We ran PBE on orthorhombic intermetallic AlCu (Pmmn) (+3.6% biaxial strain in the (010) plane) and found that its cell parameter a is 2.980 Å, its length of lattice vector b is 3.499 Å, its unit cell dimension c is 5.360 Å, its mass per unit volume is 5.381 g cm⁻³, its mean NN distance is 2.583 Å and its shortest bond length from Al to its first coordination sphere is 2.583 Å. In experiments on unstrained AlCu (body-centered orthorhombic), the density is 5.13 g/cm³.
We ran GW (G₀W₀@PBE) on the gallium nitride GaN (+1% biaxial strain in the (0001) plane) and found that its computed band gap E_g is 2.97 eV. Experiment gives unstrained GaN (2H, P63mc) a band gap of 3.39 eV (300 K).
We ran PBEsol on tetragonal lead tin titanium oxide Pb2SnTiO6 (P4/mmm) and found that its cell volume per atom is 12.8 Å^3/atom.
We ran revPBE on rhombohedral copper tin fluoride CuSnF6 (R-3) and found that its cell volume per atom is 14.6 Å^3/atom. Measurements on CuSnF6 (R-3) find a volume of 13.12 Å³/atom (diffraction).
When monoclinic Zn3MgSSe3 (Pm) (+2% biaxial strain in the (001) plane) is calculated with r2SCAN, the cell parameter a is 8.180 Å, the length of lattice vector b is 4.088 Å, the unit cell dimension c is 11.02 Å, the mass per unit volume is 4.413 g cm⁻³, the mean NN distance is 2.437 Å and the shortest bond length from S to its first coordination sphere is 2.366 Å.
We ran revPBE+D3(BJ) on KF (Fm-3m) (+1% uniaxial strain along [001]) and found that its computed band gap E_g is 6.36 eV. Experiment gives unstrained KF (rocksalt, Fm-3m) a band gap of 10.7 eV.
We ran PBEsol on rhombohedral potassium lithium niobium sulfide KLiNb2S6 (R32) and found that its formation energy per atom is -0.95 eV per atom.
When B1 TiC is calculated with LDA (remark: without LO-TO splitting), the top zone-centre optical mode is 552 cm⁻¹.
When rhombohedral AgNO3 (R3c) is calculated with PBEsol, the cell volume per atom is 12.7 Å^3/atom. Experimentally, AgNO3 (Pbca) has a volume of 12.97 Å³/atom (diffraction).
We ran r2SCAN on tetragonal molybdenum tungsten oxide MoWO6 (P4mm) (+2.25% biaxial strain in the (001) plane) and found that its ⟨σ_∥⟩ (tension positive) is 9.749 GPa.
When tetragonal intermetallic CoNiZnSn (P4mm) (+2.4% biaxial strain in the (001) plane) is calculated with PBE, the cell parameter a is 3.181 Å, the unit cell dimension c is 5.609 Å, the mass per unit volume is 8.826 g cm⁻³, the mean NN distance is 2.630 Å, the shortest bond length from Zn to its first coordination sphere is 2.614 Å and the d_max from Zn to its first coordination shell is 3.181 Å.
We ran GW (G₀W₀@PBE) on tetragonal TiBaO3 and found that its computed band gap E_g is 3.32 eV. Experimentally, it has a band gap of 3.25 eV.
When orthorhombic GeSiO4 (Cmmm) (+1% uniaxial strain along [010]) is calculated with PBEsol, the cell parameter a is 6.068 Å, the length of lattice vector b is 6.190 Å, the unit cell dimension c is 2.777 Å, the mass per unit volume is 5.243 g cm⁻³, the mean NN distance is 1.811 Å and the shortest bond length from Si to its first coordination sphere is 1.801 Å.
When orthorhombic potassium lithium vanadium sulfide K2LiVS4 (Fddd) is calculated with PBE, the electron band mass is 1.71 m_0.
When WAsBr (P-6m2) is calculated with rev-vdW-DF2, the mass per unit volume is 9.443 g cm⁻³, the mean NN distance is 2.640 Å, the cell parameter a is 3.148 Å, the unit cell dimension c is 13.88 Å and the average nearest-neighbor distance at the 6-coordinate W site is 2.640 Å.
We ran MACE-MPA-0 (machine-learned potential) on monoclinic Zn3N2O8 (P21/c) and found that its polycrystalline shear modulus in the Voigt-Reuss-Hill approximation is 30.64 GPa and its Hill-averaged Young's modulus is 81.81 GPa.